DFT results

At the LDA level, Sc2SeTe2 (Cm) (remark: doubtful: it includes the strain energy of another functional's geometry) shows an energy of formation of -1.28 eV per atom.
At the LDA level, Ti4ZnGaC2 (P-6m2) shows a density of states within about 0.2 eV of the Fermi level of 0.609 states/eV per atom.
According to PBEsol, HfWO5 (Cm) (+1% (100) biaxial strain) has a longest distance from W to its first shell of neighbours of 2.169 Å and a strain normal to the (100) plane of -0.837 %.
According to PBE+D3(BJ), sinoite (Si2N2O) (-4.5% equibiaxial strain in (001), other strain components zero) has a computed smallest direct gap of 5.835 eV.
According to PBEsol, K2HF (P4/mmm) (+3% (110) biaxial strain) has a lowest optical phonon at the zone centre (negative if imaginary) of 84.63 cm⁻¹, a mean electronic relative permittivity of 2.372 and a long-wavelength refractive index (mean over directions) of 1.540.
At the rSCAN level, a sheet of Tl2ClI (+1.5% biaxial strain in its plane) (remark: doubtful) shows an electron affinity of 2.70 eV.
Experiment gives Fe4O5 (Cmcm) a volume of 9.94 Å³/atom (diffraction). At the LDA+U level, Fe4O5 (Cmcm) (remark: doubtful) shows a volume of 9.7 Å³ per atom.
At the PET-OMat-S (machine-learned potential) level, half-Heusler TiCoAs shows a lowest optical phonon at the zone centre (negative if imaginary) of 243.0 cm⁻¹.
According to LAK, CaMg2PBi (P3m1) (+3.6% (11-20) biaxial strain) (remark: doubtful) has a mean electron mass of 0.15 electron masses.
According to r²SCAN, BaSrZrTiO6 (F-43m) (+1% (001) biaxial strain) has a volume of 13.6 Å³ per atom.
At the PBEsol level, MgZn2S2Te (Imm2) shows a hole mass (harmonic mean over directions) of 0.581 m_e.
Measurements on Ti (P63/mmc) find a volume of 17.66 Å³/atom (diffraction). According to r²SCAN, fcc Ti has a volume of 17.4 Å³ per atom.